{"formula": "beta-gallium oxide", "sg": "C2/m, monoclinic", "xc": "PBEsol", "remark": "doubtful: it includes the strain energy of another functional's geometry", "ΔEf [eV per atom]": -1.88, "measured": "formation enthalpy = -1100 kJ/mol (298 K)"}
{"formula": "ordered In0.75Ga0.25Se0.75S0.25", "sg": "Pm, monoclinic", "xc": "r²SCAN+D3(BJ)", "ΔEf [eV per atom]": -0.68}
{"formula": "Nb2W3S5Se5", "sg": "Cm", "case": "sheet, 1 layer", "xc": "PBE+D3(BJ)", "ΔEf [eV per atom]": -0.75}
{"formula": "β-brass (CuZn)", "xc": "MS2", "remark": "doubtful: it includes the strain energy of another functional's geometry", "ΔEf [eV per atom]": -0.11, "measured": "formation enthalpy = -23.45 kJ/mol, or -0.1215 eV/atom (β′, 298 K)"}
{"formula": "Sb4Se3Te3", "sg": "C2/m", "xc": "SCAN", "remark": "doubtful: it includes the strain energy of another functional's geometry", "ΔEf [eV per atom]": -0.16}
{"formula": "6R-TaSe2", "sg": "R3m", "xc": "r²SCAN", "remark": "doubtful: it includes the strain energy of another functional's geometry", "ΔEf [eV per atom]": -0.90}
{"formula": "ordered InP0.25As0.5Sb0.25", "sg": "Pm, monoclinic", "xc": "PBEsol", "ΔEf [eV per atom]": -0.14}
{"formula": "N3Nb2Ta", "sg": "Amm2, orthorhombic", "xc": "r²SCAN", "ΔEf [eV per atom]": -1.34}
{"formula": "B2 MgRh", "xc": "PBEsol", "ΔEf [eV per atom]": -0.39}
{"formula": "Na3LiCr2O8", "sg": "Amm2", "xc": "PBEsol", "ΔEf [eV per atom]": -1.99}
{"formula": "ordered Sn0.25Si0.75", "sg": "P-3m1, trigonal", "xc": "MACE-MPA-0 (machine-learned potential)", "ΔEf [eV per atom]": 0.13}
{"formula": "beta-silicon nitride", "xc": "PBEsol", "ΔEf [eV per atom]": -1.17, "measured": "formation enthalpy = -828 kJ/mol (powder, 298.15 K, fluorine combustion calorimetry)"}
{"formula": "AuCuIn6Ni4", "sg": "Immm, orthorhombic", "xc": "PBE", "ΔEf [eV per atom]": -0.16}
{"formula": "δ-gallium selenide", "case": "nanosheet, 1 layer", "xc": "PBE+D3(BJ)", "ΔEf [eV per atom]": -0.50}
{"formula": "AsNiP", "sg": "Pca21, orthorhombic", "xc": "AM05", "remark": "doubtful: it includes the strain energy of another functional's geometry", "ΔEf [eV per atom]": -0.36}
{"formula": "L12 Ag3In", "xc": "PBEsol", "ΔEf [eV per atom]": -0.06}